{"compound": "Ga5AlP4Sb2", "space_group": "Pmm2", "method": "HSE06", "cell volume per atom [A^3/atom]": 23.0}
{"compound": "KRbCsSb", "space_group": "F4̄3m", "method": "r²SCAN", "cell volume per atom [A^3/atom]": 42.5}
{"compound": "AlFe₂B₂ MAB phase", "method": "PBEsol", "cell volume per atom [A^3/atom]": 8.9, "measured": "volume = 9.28 Å³/atom (diffraction)"}
{"compound": "Al₈La₃Ba", "space_group": "P3m1", "method": "r2SCAN+SOC", "cell volume per atom [A^3/atom]": 23.2}
{"compound": "In₆ZrAl", "space_group": "P4/mmm", "method": "PET-MAD-S 1.6 (machine-learned potential)", "cell volume per atom [A^3/atom]": 22.5}
{"compound": "Li3BiSe3S", "space_group": "Cm", "method": "HSE06", "cell volume per atom [A^3/atom]": 25.0}
{"compound": "NaClF", "space_group": "I4/mmm", "method": "PBEsol", "cell volume per atom [A^3/atom]": 17.0}
{"compound": "TiRh2", "space_group": "Cmmm", "system": "-0.5% biaxial strain in the (001) plane", "method": "PET-OMAD-S (machine-learned potential)", "cell volume per atom [A^3/atom]": 13.9}
{"compound": "zinc-blende MgSe", "space_group": "F-43m", "system": "+3% biaxial strain in the (110) plane", "method": "PBEsol", "cell volume per atom [A^3/atom]": 27.0}
{"compound": "Sn₂CuNiCo", "space_group": "P3m1", "method": "r²SCAN", "cell volume per atom [A^3/atom]": 15.5}
{"compound": "AlB₂N₃", "space_group": "P4̄m2", "method": "r2SCAN+D3(BJ)", "cell volume per atom [A^3/atom]": 7.2}
{"compound": "Li₂NaKSe₂", "space_group": "P4mm", "method": "r²SCAN", "cell volume per atom [A^3/atom]": 22.4}
{"compound": "GaRh₇", "space_group": "Fm3̄m", "system": "+0.8% axial strain in the [001] direction", "method": "GFN1-xTB (tight binding)", "cell volume per atom [A^3/atom]": 13.6}
{"compound": "Cu4SSeTe2", "space_group": "P3m1", "system": "+1% biaxial strain in the (10-10) plane", "method": "r²SCAN", "cell volume per atom [A^3/atom]": 21.6}
{"compound": "ordered Ba₀.₅Sr₀.₅Te", "space_group": "R3m", "method": "r²SCAN", "cell volume per atom [A^3/atom]": 40.9}
{"compound": "ZnKRbO₂", "space_group": "I4mm", "method": "PBEsol", "cell volume per atom [A^3/atom]": 21.3}
{"compound": "BaCuF₃", "space_group": "Pm3̄m", "method": "PET-MAD-S 1.6 (machine-learned potential)", "cell volume per atom [A^3/atom]": 15.0}
{"compound": "Sn₂ZrS₆", "space_group": "R3̄", "method": "vdW-DF3-opt2", "cell volume per atom [A^3/atom]": 23.0}
{"compound": "CdZn₂Mg₂S₅", "space_group": "Cm", "method": "PET-OMAD-S+D3(BJ) (machine-learned potential)", "cell volume per atom [A^3/atom]": 20.9}
{"compound": "Cs2RbAuC4N4", "space_group": "Cc", "method": "r²SCAN", "cell volume per atom [A^3/atom]": 24.5}
{"compound": "InGaSTe", "space_group": "P-3m1", "system": "-1.5% biaxial strain in the (0001) plane", "method": "LDA", "cell volume per atom [A^3/atom]": 26.4}
{"compound": "Sc₂SiTe", "space_group": "R3m", "method": "MS0", "cell volume per atom [A^3/atom]": 23.6}
{"compound": "TaGe", "space_group": "Pnma", "method": "r²SCAN", "cell volume per atom [A^3/atom]": 16.6}
{"compound": "Ta4GaAlC2", "space_group": "P-6m2", "method": "r²SCAN", "cell volume per atom [A^3/atom]": 14.2}